{"formula": "Pt3S2Se4", "sg": "Cm", "case": "-1% uniaxial strain along [001]", "xc": "GFN1-xTB (tight binding)", "remark": "doubtful: it relaxed to a cell whose proportions differ from the given one's by over 8%", "DOS near EF (about ±0.2 eV) [states/eV per atom]": 0.078, "energy relative to the unstrained structure [meV/atom]": 0.072, "uniaxial stress (tension positive) [GPa]": -0.077}
{"formula": "LiPO3", "sg": "R3m, #160", "xc": "optB88-vdW", "direction-averaged hole mass mh (harmonic mean) [m_0]": 1.931}
{"formula": "ordered GaSb0.5As0.5", "sg": "P3m1, #156", "case": "P3m1 configuration, 12% heteroatomic pairs", "xc": "PET-OMat-S+D3(BJ) (machine-learned potential)", "energy per atom referenced to the P3m1-ordered phase with 25% unlike pairs [meV/atom]": -0.966}
{"formula": "ScNiBi", "sg": "F-43m, #216", "case": "in the YNiBi lattice", "xc": "DFT-HSE06", "calculated minimum direct energy gap [eV]": 0.947, "maximum local spin moment [μB]": 0.000}
{"formula": "ordered Zr0.5Ti0.5S2", "sg": "P4/nbm, #125", "case": "initial symmetry P4/nbm", "xc": "PBE0", "calculated VBM–CBM gap [eV]": 1.86}
{"formula": "GeSe2O6", "sg": "P21/c", "xc": "HSE06@PBE", "calculated minimum direct energy gap [eV]": 5.746, "measured": "band gap 5.27 eV (powder, optical diffuse reflectance)"}
{"formula": "HfWTi2O8", "sg": "Cmmm, #65", "xc": "DFT-r2SCAN", "DOS near EF (about ±0.4 eV) [states/eV per atom]": 0.314, "spin polarization ratio near the Fermi energy [%]": 71.91, "maximum local spin moment [μB]": 0.591}
{"formula": "InGaAlP3", "sg": "C2221, #20", "xc": "GFN1-xTB (tight binding)", "G_VRH [GPa]": 33.89, "E_VRH [GPa]": 87.89, "max. Γ phonon freq. (computed cell) [1/cm]": 384.1, "E − E(Imm2 ordering) [meV/atom]": -6.251}
{"formula": "ordered Hf0.125Ti0.875Si", "sg": "Pm, #6", "case": "biaxially strained by -4.5% in the (001) plane, cell otherwise fixed", "xc": "rev-vdW-DF2", "calculated VBM–CBM gap [eV]": 0.00}
{"formula": "anatase (TiO2)", "case": "biaxially strained by +2% in the (001) plane, cell otherwise fixed", "xc": "DFT (LDA)", "minimum optical phonon frequency ω_min at the Γ point (imaginary modes negative) [1/cm]": 105.5}
{"formula": "B2 NiGa", "sg": "Pm-3m", "xc": "PET-OMat-S (machine-learned potential)", "volume per atom [A^3/atom]": 12.4, "measured": "volume 12.09 Å³/atom (diffraction)"}
{"formula": "SmRh2InBi", "sg": "I4mm, #107", "xc": "DFT-PBEsol", "total magnetic moment per atom [μB/atom]": 1.19}
{"formula": "BiPd", "sg": "R-3m, #166", "xc": "DFT-PBE", "density [g/cm^3]": 11.62, "⟨dNN⟩ [Å]": 2.908, "unit-cell edge length a [Å]": 3.552, "lattice constant c [Å]": 12.37, "minimum distance from Pd to any other atom [Å]": 2.908, "measured": "BiPd (sobolevskite, P63/mmc): density 11.88 g/cm³ (X-ray density)"}
{"formula": "ordered Hg0.25Zn0.75S", "sg": "P3m1, #156", "xc": "DFT-PBEsol", "volume per atom [A^3/atom]": 20.6}
{"formula": "fluorite-type PtAl2", "sg": "Fm-3m", "case": "-2% biaxial strain in the (001) plane", "xc": "DFT-r2SCAN", "DOS near EF (about ±0.2 eV) [states/eV per atom]": 0.377, "average Fermi velocity [10⁵ m/s]": 10.23}
{"formula": "Ta2Nb3C2N3", "sg": "Amm2, #38", "xc": "SevenNet-0 (machine-learned potential)", "remark": "without LO-TO splitting", "highest optical phonon frequency at Γ [1/cm]": 597}
{"formula": "Hf2ZrS5Se", "sg": "P3m1", "case": "-1.5% biaxial strain in the (0001) plane", "xc": "PBE+D3(BJ)", "energy relative to the unstrained structure [meV/atom]": 5.487, "average in-plane stress (tensile positive) [GPa]": -2.575}
{"formula": "MgGeO3", "sg": "C2/m", "case": "-1.5% biaxial strain in the (001) plane", "xc": "SevenNet-l3i5 (machine-learned potential)", "energy relative to the unstrained structure [meV/atom]": 1.318, "average in-plane stress (tensile positive) [GPa]": -1.507}
{"formula": "TiSi4C5", "sg": "R3m, #160", "case": "P = 4 GPa", "xc": "GFN1-xTB (tight binding)", "volume per atom [A^3/atom]": 11.0}
{"formula": "Ag2GeO2", "sg": "C2/c", "xc": "DFT-PBEsol", "unit-cell edge length a [Å]": 8.026, "cell parameter along the b axis [Å]": 8.545, "lattice constant c [Å]": 5.529, "density [g/cm^3]": 7.079, "⟨dNN⟩ [Å]": 1.997, "conventional unit-cell parameter β [deg]": 127.6}
{"formula": "GeBi2Te4", "case": "two-dimensional crystal, under an in-plane biaxial strain of +1%", "xc": "HSE06@PBE", "ionization potential [eV]": 5.42}
{"formula": "Zr3VC4", "sg": "Pm-3m, #221", "case": "-2% biaxial strain parallel to (110)", "xc": "DFT-r2SCAN", "DOS near EF (about ±0.2 eV) [states/eV per atom]": 0.313, "energy relative to the unstrained structure [meV/atom]": 16.89, "average in-plane stress (tensile positive) [GPa]": -11.33}
{"formula": "ZnGeSi2P4", "sg": "I-4, #82", "xc": "MACE-MPA-0 (machine-learned potential)", "remark": "doubtful: it relaxed to a cell whose proportions differ from the given one's by over 8%", "bulk elastic modulus [GPa]": 63}
{"formula": "ordered In0.5Sc0.5N", "sg": "P-4m2, #115", "xc": "DFT-PBEsol", "volume per atom [A^3/atom]": 14.8}